Computed values

r²SCAN run on Mg2CdZnSe4 (Pmm2) finished: direction-averaged optical dielectric constant = 5.218, orientationally averaged refractive index in the long-wavelength limit = 2.284
LDA run on ordered GaP0.25As0.75 (Pm, monoclinic) finished: volume per atom = 21.4 A^3/atom
HSE06 run on SnPbSi (P3m1, trigonal), keeping the SnGeSi lattice finished: computed band gap = 0.00 eV
PET-OMat-S (machine-learned potential) run on ordered AlAs0.25Sb0.75 (Pmm2, orthorhombic) (remark: without LO-TO splitting) finished: highest-frequency Γ mode without LO–TO splitting = 340 cm^-1
evGW0@PBEsol run on AgAlSe2 (P-4m2) finished: computed min. direct gap = 1.753 eV; vs observed: AgAlSe2 (chalcopyrite, I-42d): band gap = 2.55 eV
v2-sregTM run on Cr3Si (Pm-3n), -3.6% biaxial strain in the (110) plane, other dimensions held finished: density of electronic states g(E) within roughly 0.2 eV on either side of the Fermi level = 0.614 states/eV per atom
GFN1-xTB (tight binding) run on cubic BAs (F-43m, cubic) finished: volume per atom = 13.1 A^3/atom; vs observed: volume = 13.63 Å³/atom (diffraction)
HSE06 run on WAlN2 (P3m1, trigonal) finished: Debye temperature Θ_D from the average sound velocity = 529.7 K
optB86b-vdW run on Hf2TiRuN4 (P2/m, monoclinic) finished: density of electronic states g(E) within roughly 0.2 eV on either side of the Fermi level = 0.708 states/eV per atom
LDA run on AgNb2B6 (P6/mmm, hexagonal) finished: density of electronic states g(E) within roughly 0.2 eV on either side of the Fermi level = 0.327 states/eV per atom
r2SCAN+SOC run on EuPdZnAl2 (Fmm2, orthorhombic) finished: density of electronic states g(E) within roughly 0.4 eV on either side of the Fermi level = 1.260 states/eV per atom, maximum local spin moment = 6.397 Bohr magnetons, highest atom-resolved orbital moment m_L in absolute value = 0.455 Bohr magnetons
WC run on ScNb2Al4 (I4/mmm, tetragonal) finished: computed band gap = 0.00 eV
HSE06 run on ordered GaP0.4As0.4Sb0.2 (R3m, rhombohedral) finished: computed band gap = 0.50 eV
PBEsol run on YCuIn5 (P4/mmm, tetragonal) finished: density of electronic states g(E) within roughly 0.2 eV on either side of the Fermi level = 0.422 states/eV per atom, isotropic shear modulus μ (Hill approximation) = 21.44 GPa, E_Hill = 57.99 GPa, C11 = 98.84 GPa, C12 = 34.95 GPa, C13 = 58.69 GPa
LDA run on La3Te2S (P-3m1), at 4 GPa finished: volume per atom = 27.7 A^3/atom
BEEF-vdW run on SrGaP (P3m1, trigonal) finished: computed band gap = 0.47 eV
r²SCAN run on CaZn2Si2 (I4/mmm, tetragonal) finished: volume per atom = 17.9 A^3/atom
r²SCAN run on Ca4Bi6O13 (Amm2) finished: direction-averaged hole mass m_h (harmonic mean) = 1.169 m₀
r2SCAN+SOC run on Zr6PtSb2 (P-62m, hexagonal) finished: volume per atom = 22.0 A^3/atom
r2SCANh run on Zn4Hg2Se4TeS (Cm, monoclinic) finished: computed min. direct gap = 0.730 eV
PBEsol run on Ba2Ag5AsSe5S (Cm) finished: electron effective mass m* = 0.52 m₀
LDA run on CsCl-type TiRu finished: density of electronic states g(E) within roughly 0.2 eV on either side of the Fermi level = 0.257 states/eV per atom, Fermi-surface average of v_F = 7.496 10⁵ m/s
optB88-vdW run on BaCu4P2 (R-3m, rhombohedral) finished: volume per atom = 17.0 A^3/atom
WC run on Sc2PtCuAl4 (Amm2) finished: computed band gap = 0.00 eV